Computed values

## orthorhombic potassium tetrabromogallate (space group P212121, orthorhombic)
r²SCAN+rVV10 results
V/N: 34 Å^3/atom

## monoclinic BaLaPt2Si2 (space group P21, monoclinic)
r2SCAN results
V/N: 23 Å^3/atom

## ScSF (space group P4/nmm)
r2SCAN results
V/N: 14 Å^3/atom

## hexagonal NaCa3N (space group P63/mmc, hexagonal)
r²SCAN+rVV10 results
V/N: 30 Å^3/atom

## tetragonal NiIr2Zn (space group P4/mmm, tetragonal)
r2SCAN results
V/N: 13 Å^3/atom

## tetragonal Cu2CdI4 (space group I-42m, tetragonal)
HSE06+D3 results
V/N: 31 Å^3/atom

## tetragonal NpGe3 (space group P4/mmm, tetragonal)
r2SCAN results
V/N: 19 Å^3/atom

## AuZr5N3 (space group P4/mmm)
r2SCAN results
V/N: 15 Å^3/atom

## trigonal Ba3ZrTi2O9 (space group P-3m1, trigonal)
r²SCAN+rVV10 results
V/N: 13 Å^3/atom

## tetragonal stannous chlorofluoride (space group P4/nmm, tetragonal)
r2SCAN results
V/N: 20 Å^3/atom
measured: SnClF (Pnma): volume 22.59 Å³/atom (diffraction)

## rhombohedral Eu2BN2Cl (space group R-3m, rhombohedral)
r2SCAN results
V/N: 20 Å^3/atom

## orthorhombic K3OCl (space group Pnma, orthorhombic)
r²SCAN+rVV10 results
V/N: 26 Å^3/atom

## tetragonal NaTl2YCl6 (space group I4/m, tetragonal)
r²SCAN+rVV10 results
V/N: 28 Å^3/atom

## hexagonal InAlO3 (space group P63/mmc, hexagonal)
PBE results
V/N: 11 Å^3/atom

## orthorhombic CaSc2Se4 (space group Pnma, orthorhombic)
r²SCAN+rVV10 results
V/N: 24 Å^3/atom

## orthorhombic Ta3Ge4Si2 (space group C222, orthorhombic)
r2SCAN results
V/N: 15 Å^3/atom